Computed values

MoPdTe4 (space group P2/m)
functional: rSCAN
remark: doubtful: it includes the strain energy of another functional's geometry
energy of formation: -0.13 eV per atom

In2CuLiSe4 (space group I-4)
functional: DFT-PBE
computed smallest direct gap: 0.402 eV
expt.: In2CuLiSe4 (alloy, I-42d): band gap = 1.5 eV

Sn4Si4C5Ge3 (space group Pm), -2.25% biaxial strain in the (100) plane
functional: DFT-PBEsol
density of states within about 0.4 eV of the Fermi level: 0.163 states/eV per atom
mean in-plane stress, positive in tension: -5.412 GPa

Pb6SnSeTe6 (space group R3m)
functional: DFT-PBE
remark: doubtful
mean electron mass: 0.14 electron masses

VTi2CN2 (space group P-3m1)
functional: SevenNet-0 (machine-learned potential)
remark: without LO-TO splitting
top optical phonon: 533 cm⁻¹

VTaO5 (space group Pm)
functional: DFT (r2SCAN)
remark: doubtful: it includes the strain energy of another functional's geometry
energy of formation: -2.71 eV per atom

Mo3WSe2Te6 (space group Cm), -1.5% uniaxial strain along [010], other dimensions held
functional: rev-vdW-DF2
mean distance to the nearest neighbour: 2.635 Å
shortest distance from W to its first shell of neighbours: 2.544 Å
longest distance from W to its first shell of neighbours: 2.730 Å

Cr3P (space group I-4), +0.5% biaxial strain in the (001) plane
functional: DFT-PBE
remark: doubtful
computed band gap: 0.00 eV

CHf3O8 (space group R3m)
functional: MACE-MPA-0 (machine-learned potential)
energy of formation: -2.67 eV per atom

Ba4TeSe3 (space group Pm-3m)
functional: DFT (LDA)
volume: 36.1 Å³ per atom

AlTiBi2O6 (space group Amm2), +1% uniaxial strain along [010]
functional: DFT-PBEsol
density of states within about 0.2 eV of the Fermi level: 0.367 states/eV per atom
spin polarisation near the Fermi level: 41.07 %
largest spin moment on one atom: 0.368 μB
energy relative to the unstrained cell: 0.631 meV/atom
uniaxial stress, positive in tension: 1.914 GPa

W2Nb (space group P-3m1)
functional: DFT (r2SCAN)
density of states within about 0.2 eV of the Fermi level: 0.726 states/eV per atom
mean Fermi velocity: 5.840 10⁵ m/s

GaAlP2 (space group P3m1)
functional: DFT-PBE
static permittivity: 11.5

greenockite (cadmium sulfide)
functional: DFT-PBE
bulk modulus: 53 GPa
expt.: bulk modulus = 62.7 GPa (greenockite, single crystal, 298 K, adiabatic)

Ni3PtSiGe3 (space group Pm)
functional: DFT-PBE
volume: 14.3 Å³ per atom

MgLiP (space group P4/nmm)
functional: DFT-PBEsol
remark: doubtful
density of states within about 0.2 eV of the Fermi level: 0.050 states/eV per atom

titanium aluminide (space group P-6m2)
functional: SevenNet-0 (machine-learned potential)
remark: without LO-TO splitting
top optical phonon: 220 cm⁻¹

GeSi11 (space group Pmm2), +3% uniaxial strain along [010], other dimensions held
functional: Tersoff (force field)
remark: without LO-TO splitting
top optical phonon: 516 cm⁻¹

rhombohedral molybdenum disulfide
functional: HSE06@PBE
computed smallest direct gap: 2.425 eV

HfZrCN (space group Cm)
functional: LAK
density of states within about 0.2 eV of the Fermi level: 0.220 states/eV per atom

ScInZn3O6 (space group R3m)
functional: MACE-MPA-0+D3(BJ) (machine-learned potential)
lowest optical phonon at the zone centre (negative if imaginary): 55.36 cm⁻¹

simple cubic silicon, +1% biaxial strain in the (111) plane
functional: DFT (LDA)
computed band gap: 0.00 eV
expt.: unstrained Si (phase not stated): band gap = 1.12 eV (near room temperature)

Pb2Cs2Br3I3 (space group Pmmm)
functional: PET-OMat-S (machine-learned potential)
volume: 47.9 Å³ per atom

hafnium titanate (space group P21/m), +2.4% biaxial strain in the (010) plane, other dimensions held
functional: DFT-PBE
remark: doubtful
hole mass (harmonic mean over directions): 1.927 m_e